Simulation summary

| compound | symmetry | case | functional | remark | calculated energy band gap [eV] | experimental value |
|---|---|---|---|---|---|---|
| WMoN2 | P-3m1 | +3.6% biaxial strain in the (0001) plane, other dimensions held | DFT-PBEsol | - | 0.00 | - |
| AlTaO4 | Cmmm | - | DFT-HSE06 | - | 3.41 | - |
| Cd2InVO6 | C2/m | - | DFT (LDA) | - | 1.08 | - |
| HfSnO4 | P-3m1 | +2% biaxial strain in the (0001) plane, other dimensions held | DFT-PBE | - | 1.86 | - |
| CaZrPd2Pb | Cmmm | at 1 GPa | rSCAN | - | 0.00 | - |
| Cs5AuSb2 | R-3m | - | HSE06@PBE | - | 1.31 | - |
| Si3H | - | ultrathin sheet, +1% biaxial strain in its plane | BLYP | - | 1.14 | - |
| Ga3PAs2 | P3m1 | -0.75% biaxial strain in the (0001) plane | GW (G0W0@PBEsol) | - | 1.29 | - |
| willemite-II Si3N4 | - | -1% uniaxial strain along [001] | DFT (LDA) | - | 3.86 | unstrained Si3N4 (amorphous): band gap 5.0 eV (approximate value) |
| Sr2HfSnO6 | P4/m | - | PW91 | - | 3.05 | - |
| CdHgAsI | R3m | - | DFT-PBEsol | - | 0.00 | - |
| HfWN2 | P-3m1 | - | SCAN | - | 0.00 | - |
| PbSn5C6 | P3m1 | - | r2SCAN+D3(BJ) | - | 0.57 | - |
| RbCaInP2 | P-4m2 | +2.4% biaxial strain in the (001) plane, other dimensions held | GW (G0W0@PBE) | - | 1.43 | - |
| beta-BeO | - | - | HSE06@PBE | - | 9.07 | BeO (P63mc): band gap 10.6 eV |
| MnV2O6 | C2/m | - | DFT-HSE06 | - | 2.15 | - |
| KTaO3 | Pm-3m | - | GW (G0W0@PBE) | - | 3.31 | band gap 3.6 eV (n-type) |
| Ga3AlO6 | Cm | +3.6% uniaxial strain along [100] | HSE06@PBE | - | 4.37 | Al0.5Ga1.5O3 (alloy, monoclinic beta, C2/m): band gap 5.15 eV (film, XPS energy loss onset) |
| HfSiC2 | Cm | +6.75% shear strain between [010] and [100] | HSE03 | doubtful: the k-points may have missed a band edge, or a crossing of bands | 1.30 | - |
| InGa3O6 | R3 | +1.5% uniaxial strain along [0001], other dimensions held | DFT (LDA) | - | 2.01 | In0.5Ga1.5O3 (alloy, monoclinic beta-Ga2O3 type (dominant), C2/m): band gap 4.55 eV (film) |
| HfTi3Si4 | P2_1/m | - | DFT-PBE | - | 0.00 | - |
| TaW2CN2 | P3m1 | - | WC | - | 0.00 | - |
| TaCrH | Amm2 | - | PW91 | - | 0.00 | - |
| MgSnN2 | R3m | +3% uniaxial strain along [0001] | DFT-r2SCAN | - | 0.00 | unstrained MgSnN2 (alloy, Fm-3m): band gap 2.3 eV |
| perovskite-type RbNbO3 | Amm2 | +1% biaxial strain in the (001) plane | DFT-PBE | - | 2.14 | - |
| tetragonal PbTiO3 | P4mm | +3% biaxial strain in the (110) plane | r2SCAN0 | - | 3.92 | - |
| GeSn3O4 | P4mm | - | PBE0 | - | 1.43 | - |
| wurtzite AlN | P63mc | +0.75% biaxial strain in the (0001) plane | PBE+D3(BJ) | - | 4.35 | unstrained AlN (wurtzite, P63mc): band gap 6.2 eV (300 K, direct) |
| Sc2SeTe2 | P-6m2 | -2% biaxial strain in the (0001) plane | RPBE | - | 0.00 | - |
| Pb7SnS4Se4 | Cmmm | -1.5% biaxial strain in the (100) plane | PBE0 | - | 0.00 | - |
| CoZnTe2 | P-4m2 | +1.5% biaxial strain in the (001) plane | PBEsol+U | - | 1.34 | - |
| zinc-blende SiC | - | +3% biaxial strain in the (111) plane | GW (G0W0@PBE) | - | 2.00 | unstrained SiC (β (cubic, 3C), F-43m): band gap 2.3 eV |